{"formula": "ScHfRhZn", "sg": "P4mm", "case": "(110) surface, 9.1 Å film", "xc": "DFT (r2SCAN)", "surface energy σ [J/m2]": 1.56}
{"formula": "pyrolusite (manganese dioxide)", "observed": "ordered moment = 2.34 μB (rutile, for Mn, neutron scattering)", "xc": "WC", "DOS within ~0.4 eV of EF [states/eV per atom]": 0.265, "maximum site-projected spin moment [Bohr magnetons]": 2.465}
{"formula": "InAl2P2As (100)", "sg": "I-4m2", "case": "thickness t = 4.0 Å", "xc": "hybrid DFT (HSE06)", "electron affinity χ [eV]": 3.29}
{"formula": "Cd5Hg2Se7", "sg": "P1", "case": "neutral Hg vacancy (site 1 of 2), simulation box of 28 atoms", "xc": "DFT (r2SCAN)", "average outward breathing displacement of the defect's nearest neighbours [Å]": -0.203, "maximum change in position of a host atom [Å]": 0.249}
{"formula": "Ta6MnAl6", "sg": "R-3m", "case": "V substituting for Ta (14-fold site), 1 in 24", "xc": "DFT (r2SCAN)", "remark": "not the ground state", "ΔE_sub [eV]": 0.13}
{"formula": "Rh2ZnPdBi8", "sg": "I4/mmm", "xc": "DFT (r2SCAN)", "density ρ [g/cc]": 10.87, "mean nearest-neighbor separation [Å]": 2.913, "unit-cell parameter a [Å]": 6.776, "lattice parameter c [Å]": 13.63, "mean nearest-neighbour (NN) distance of palladium for a coordination number of 8 [Å]": 2.954, "mean nearest-neighbour (NN) distance of zinc for a coordination number of 8 [Å]": 3.011}
{"formula": "calcium chloride (CaCl2)", "case": "slab cut parallel to the (101) plane, thickness ~14 Å, F replacing the outermost Cl atoms", "xc": "optB88-vdW", "VBM depth below vacuum [eV]": 5.79}
{"formula": "RbMnO2", "sg": "P-1", "case": "S substituting for O (site 4 of 6), 1 in 12", "xc": "HLE16", "remark": "not the ground state", "cell spin magnetic moment [Bohr magnetons]": 24, "maximum site-projected spin moment [Bohr magnetons]": 4.060}
{"formula": "HfNiGe2 (100)", "sg": "Pmn2_1", "case": "thickness t = 7.8 Å", "xc": "r2SCAN+rVV10", "remark": "doubtful: it includes the strain energy of another functional's geometry", "surface energy σ [J/m2]": 1.57}
{"formula": "K2NaBP2", "sg": "C2/m", "case": "Ba atom occupying a K lattice site (6-fold site), substitution level 1/12", "xc": "DFT (PBEsol)", "calculated largest gap near EF [eV]": 1.652, "calculated highest occupied to lowest unoccupied eigenvalue gap [eV]": 0.000}
{"formula": "Ir3Pt (100)", "sg": "I4/mmm", "case": "thickness t = 5.8 Å", "xc": "vdW-DF2", "vacuum work function [eV]": 5.49}
{"formula": "rocksalt erbium monosulfide (110)", "case": "thickness t = 9.7 Å", "xc": "DFT (PBEsol)", "remark": "not the ground state", "net magnetic moment μ [Bohr magnetons per atom]": 1.16}